DFT results

According to PBEsol, a (100)-oriented surface of Ag2LaZn2 (I4/mmm, no. 139) (film thickness 6.4 Å) has a surface energy of 1.04 J/m².
At the r2SCAN level, C6GeSi5Sn2 (Cm, no. 8) shows a density of states within about 0.4 eV of the Fermi level of 0.090 states/eV per atom.
Experimentally, Cl3HgTl (Pnma) has a = 9.16, b = 4.355, c = 14.04 Å (powder X-ray diffraction, on the paper's own axes). According to PBEsol, Cl3HgTl (Pnma, no. 62) has a lattice constant a of 9.124 Å, a lattice constant b of 4.294 Å, a lattice constant c of 13.89 Å, a density of 6.241 g/cm³, a mean distance to the nearest neighbour of 2.627 Å and a shortest distance between two atoms of 2.392 Å.
At the PBEsol level, Cu5Ni6Ta (P2/m, no. 10) shows a bulk modulus of 206 GPa.
At the LDA level, silicon monosulfide (C2/m, no. 12) (remark: doubtful: it relaxed to a cell whose proportions differ from the given one's by over 8%) shows a volume of 21.8 Å³ per atom.
At the r2SCAN level, MnS4Sc2 (C2/m, no. 12) shows a lattice constant a of 13.55 Å, a lattice constant b of 3.677 Å and a lattice constant c of 6.417 Å.
According to PBEsol, the neutral Sn vacancy in AuHf4N2Sn (P-6m2, no. 187) (supercell of 32 atoms) has a density of states within about 0.4 eV of the Fermi level of 0.461 states/eV per atom.
According to MEAM (force field), a (001)-oriented surface of CuNi (C2/m, no. 12) (film thickness 3.8 Å) has a surface energy of 1.41 J/m².
According to EAM (force field), Fe2Pd5Pt (I4/mmm, no. 139) has a bulk modulus of 196 GPa.
According to PBEsol, vanadium on a lattice site in hexagonal close-packed ruthenium (dopant: V, 6.25%) has a density of states within about 0.4 eV of the Fermi level of 0.817 states/eV per atom.
According to r2SCAN, a sheet of TiSnSSe3 (Cm) (2 layers) has a density of states within about 0.2 eV of the Fermi level of 0.194 states/eV per atom.
According to HSE06, a (001)-oriented surface of BaLa2O6Sn (P21/c, no. 14) (film thickness 8.7 Å) has a calculated smallest direct gap of 3.820 eV.